When RhSrNaH6 in F-43m, cubic is calculated with DFT (r2SCAN) (remark: without LO-TO splitting), the highest Γ-point phonon frequency is 1930 cm⁻¹.
We ran DFT (r2SCAN) on RhSbS3 in Pnma, orthorhombic (remark: without LO-TO splitting) and found that its highest Γ-point phonon frequency is 363 cm⁻¹.
We ran r²SCAN+rVV10 on K2NaGaP2 in Ibam (remark: without LO-TO splitting) and found that its highest Γ-point phonon frequency is 292 cm⁻¹.
We ran r²SCAN+rVV10 on Bi2Sr4S in Cmce, orthorhombic (remark: without LO-TO splitting) and found that its highest Γ-point phonon frequency is 309 cm⁻¹.
We ran r²SCAN+rVV10 on Sn5CaSe6 in C2/m, monoclinic (remark: has imaginary modes; without LO-TO splitting) and found that its highest Γ-point phonon frequency is 190 cm⁻¹.
When ordered Mg0.25Cd0.75O in P-43m, cubic is calculated with DFT (r2SCAN) (remark: without LO-TO splitting), the highest Γ-point phonon frequency is 504 cm⁻¹.
When tetragonal silver tantalate is calculated with DFT (r2SCAN) (remark: has imaginary modes; without LO-TO splitting), the highest Γ-point phonon frequency is 887 cm⁻¹.
When KNH2SO3 in Pbcm is calculated with DFT (r2SCAN) (remark: without LO-TO splitting), the highest Γ-point phonon frequency is 3479 cm⁻¹.
We ran DFT (r2SCAN) on CaCN2 in R-3m (remark: without LO-TO splitting) and found that its highest Γ-point phonon frequency is 2070 cm⁻¹. When it is measured, the highest zone-centre phonon is 2031 cm⁻¹ (powder, IR absorption).
When Al16Rh7Zr6 in Fm-3m, cubic is calculated with DFT (r2SCAN) (remark: has imaginary modes; without LO-TO splitting), the highest Γ-point phonon frequency is 385 cm⁻¹.
We ran r²SCAN+rVV10 on ErCl3 in C2/m (remark: without LO-TO splitting) and found that its highest Γ-point phonon frequency is 272 cm⁻¹.
When WTiN2 in P4/mmm, tetragonal is calculated with DFT (r2SCAN) (remark: has imaginary modes; without LO-TO splitting), the highest Γ-point phonon frequency is 511 cm⁻¹.
When VAg3F8 in C222, orthorhombic is calculated with DFT (r2SCAN) (remark: has imaginary modes; without LO-TO splitting), the highest Γ-point phonon frequency is 653 cm⁻¹.
When eta-InCu2 is calculated with DFT (r2SCAN) (remark: has imaginary modes; without LO-TO splitting), the highest Γ-point phonon frequency is 211 cm⁻¹.
When ZnSnO2 in C2/m is calculated with DFT (r2SCAN) (remark: without LO-TO splitting), the highest Γ-point phonon frequency is 591 cm⁻¹.
We ran DFT (r2SCAN) on TaIn3O7 in P-1, triclinic (remark: has imaginary modes; without LO-TO splitting) and found that its highest Γ-point phonon frequency is 918 cm⁻¹.